With DFT (PBEsol), we obtain for TiSnTe4 [Imma] a cell volume per atom of 29 Å³ per atom.
In the lab, BiSBr (Pnma) shows a = 8.02, b = 4.01, c = 9.7 Å (diffraction, on the paper's own axes). In the lab, unstrained BiSBr (Pnma) shows a density of 6.83 g/cm³ (298 K, X-ray). With PBE+D3(BJ), we obtain for demicheleite-(Br) (bismuth sulfobromide) (uniaxial strain ∥ [010]: +0.75%) an a-axis lattice constant of 8.146 Å, a b-axis lattice constant of 4.084 Å, a unit-cell parameter c of 9.686 Å, a density of 6.616 g/cm³, a mean nearest-neighbor separation of 2.767 Å and a distance from bismuth to the closest atom in its first coordination shell of 2.628 Å.
In experiments on LiMnPO4 (olivine, Pnma), the ordered moment is 4.29 μB (for Mn). Calculations on LiMnPO4 (lithium manganese phosphate) [P-42c] with revPBE yield a maximum local spin moment of 4.616 μB and a ΔE relative to the I-4 configuration of 2.334 meV per atom.
With DFT (PBE), we obtain for Hf3Ta3Al6C10 [P-3m1] an electronic DOS in a window of about ±0.4 eV centered on the Fermi energy of 0.168 states/eV per atom.
Experimentally, ZrO2 (phase not stated) has a band gap of 6.0 eV (298 K). Calculations on ZrO2 (zirconia) [Pbca] with hybrid DFT (HSE06) yield a calculated Eg of 5.5 eV.
With DFT (PBE), we obtain for an isolated sheet of HfZrSn4S12 (uniaxial strain εxx = +2%, x ∥ shortest lattice vector) a me* of 0.68 m0.
Calculations on NbWS2Se2 [P3m1] (-0.8% biaxial strain in the (0001) plane) with PBE+D3(BJ) yield a strain perpendicular to the (0001) plane of 0.204 %.
With PET-OMat-S (machine-learned potential), we obtain for CoAuCuIn [F-43m] (-2.4% (110) biaxial strain) a cell volume per atom of 15 Å³ per atom.
Calculations on WMo [Ama2] (uniaxial strain ∥ [010]: +2.4%) with DFT (r2SCAN) yield an electronic DOS in a window of about ±0.2 eV centered on the Fermi energy of 0.392 states/eV per atom, an E_strained − E_unstrained of 7.428 meV per atom and a uniaxial stress (tension positive) of 6.263 GPa.
With DFT (PBEsol), we obtain for HfZrO4 (HZO) [C2/m] a cell volume per atom of 11 Å³ per atom.
With EAM (force field), we obtain for Co10NiCu [P3m1] (remark: without LO-TO splitting) a highest phonon wavenumber at q = 0 (without LO–TO splitting) of 318 cm⁻¹.
In experiments on unstrained HgPSe3 (C2/c), the volume is 25.06 Å³/atom (diffraction). With PET-MAD-S 1.6+D3(BJ) (machine-learned potential), we obtain for HgPSe3 [C2/m] (+2% biaxial strain in the (001) plane) a cell volume per atom of 26 Å³ per atom.